Calculated properties

formula  symmetry  case  experiment  functional  remark  result
monoclinic indium monosulfide  C2/m  under biaxial strain of +1% in the (001) plane  unstrained InS (orthorhombic, Pnnm): electron mass 0.4 m_e  rev-vdW-DF2  -  mean electron effective mass 0.26 m_e
cubic Li3Au  Fm-3m  -  -  PBE  -  lowest optical phonon at the zone centre (negative if imaginary) 162.8 cm⁻¹
trigonal W4Se7Te  P3m1  under biaxial strain of -1% in the (0001) plane  -  PBE+D3(BJ)  -  calculated band gap 0.7 eV
orthorhombic Si2CN4  Aea2  under biaxial strain of -2% in the (001) plane  -  GFN1-xTB (tight binding)  -  calculated band gap 3.9 eV
monoclinic SnGeSe2  Pm  -  -  PET-OMat-S (machine-learned potential)  -  lowest optical phonon at the zone centre (negative if imaginary) 52.84 cm⁻¹
LaErPAs  R3m  -  -  SevenNet-0 (machine-learned potential)  -  formation energy -1.6 eV/atom
L10 MnGa  P4/mmm  -  -  SevenNet-0 (machine-learned potential)  -  volume 13 Å³/atom
trigonal In3PAsSb  P3m1  -  -  LDA  without LO-TO splitting  highest zone-center phonon frequency 309 cm-1
Bi2InSbTe6  -  free-standing 2D crystal  -  r2SCAN  -  mean electron effective mass 0.27 m_e
monoclinic Ba2Sb2O5  P21/c  under biaxial strain of +1% in the (001) plane  -  r2SCAN  -  lattice constant a 7.282 Å; lattice constant b 7.652 Å; lattice constant c 5.882 Å; density 6.092 g/cm³; mean distance to the nearest neighbour 2.137 Å; shortest distance from Sb to its first shell of neighbours 1.960 Å
PtCoSi2  Pmc21  +2.4% uniaxial strain along [100]  -  PBE  -  density of states within about 0.2 eV of the Fermi level 0.194 states/eV per atom; energy relative to the unstrained cell 3.386 meV/atom; uniaxial stress, positive in tension 3.742 GPa
monoclinic Ta2PAsO10  Pm  at 10 gigapascals  -  PBE  -  volume 12 Å³/atom
tetragonal Ba2PbSnO6  P4/mmm  under biaxial strain of -1.5% in the (001) plane  -  PET-MAD-S 1.6 (machine-learned potential)  -  energy relative to the unstrained cell 6.654 meV/atom; mean in-plane stress, positive in tension -4.820 GPa
monoclinic Zr2TiGeO8  Cm  under biaxial strain of +3% in the (100) plane  -  LDA  -  volume 13 Å³/atom
D03 Mn3Ga  Fm-3m  on the lattice of Ru3Ga  Mn3Ga (cubic D0_3, Fm-3m): saturation moment per atom 0.133 μB (film, 300 K, on V-buffered MgO, possible atomic disorder)  PBEsol  -  net magnetic moment 1.6 μB/atom
rhombohedral CaZn5O6  R3  -  -  rigid-ion Morse (force field)  without LO-TO splitting  highest zone-center phonon frequency 707 cm-1
tetragonal AgCuMg2  P4/mmm  -  -  PBE+D3  -  density of states within about 0.2 eV of the Fermi level 0.286 states/eV per atom; mean Fermi velocity 11.57 10⁵ m/s
platinum disulfide  -  free-standing 2D crystal, strained +2% along both in-plane axes  -  PBE  -  ionization energy 6.3 eV
hexagonal LiSrP  P-62m  -  -  GW (G₀W₀@PBE)  -  calculated band gap 2.2 eV
orthorhombic Ca3Zn4P4  Immm  -  -  PET-OMAD-S (machine-learned potential)  -  formation energy -0.6 eV/atom
MgCu2-type lanthanum dialuminide  -  at 4.5 gigapascals  -  PBEsol  -  lowest optical phonon at the zone centre (negative if imaginary) 112.5 cm⁻¹
MgS  P63mc  -1% biaxial strain in the (0001) plane  unstrained MgS (Fm-3m): volume 17.61 Å³/atom (diffraction)  PBE+D3(BJ)  -  volume 22 Å³/atom
Sr3Ir2S7  C2/m  -  -  optB88-vdW  doubtful: it includes the strain energy of another functional's geometry  formation energy -1.3 eV/atom
potassium magnesium fluoride fluoroperovskite  -  under biaxial strain of +1% in the (110) plane  unstrained KMgF3 (cubic perovskite, Pm-3m): highest zone-centre phonon 498 cm⁻¹ (highest of three infrared-active f1u modes, infrared absorption)  PBE  without LO-TO splitting  highest zone-center phonon frequency 424 cm-1
cubic antiperovskite Ba3NBi  -  -  -  PBEsol  without LO-TO splitting  highest zone-center phonon frequency 109 cm-1
B2 CoGa  -  +1.6% axial strain along [111] at fixed cross-section  -  PBE  without LO-TO splitting  highest zone-center phonon frequency 228 cm-1
monoclinic Ti2SiGe  P2/m  -1.2% uniaxial deformation along [100]  -  PBE  -  volume 15 Å³/atom
ε-gallium telluride  P-6m2  -  GaTe (C2/m): formation enthalpy -0.40835 eV/atom (298 K, calorimetry)  r2SCAN  doubtful: it includes the strain energy of another functional's geometry  formation energy -0.4 eV/atom
MoSSe  P3m1  -  MoSSe (P3m1): optical gap 1.68 eV (film, 1 layer, photoluminescence)  PBE0@PBE  -  calculated band gap 1.6 eV
orthorhombic yttrium niobate  Cmmm  at 2.5 gigapascals  YNbO4 (C2/c) at ambient pressure: volume 12.36 Å³/atom (diffraction)  PBE  -  volume 13 Å³/atom
LiNbO3-type manganese metastannate  -  -  -  SevenNet-l3i5 (machine-learned potential)  -  lowest optical phonon at the zone centre (negative if imaginary) 125.0 cm⁻¹
YMn2Sb2  P-3m1  -  -  PET-OMat-S (machine-learned potential)  without LO-TO splitting  highest zone-center phonon frequency 197 cm-1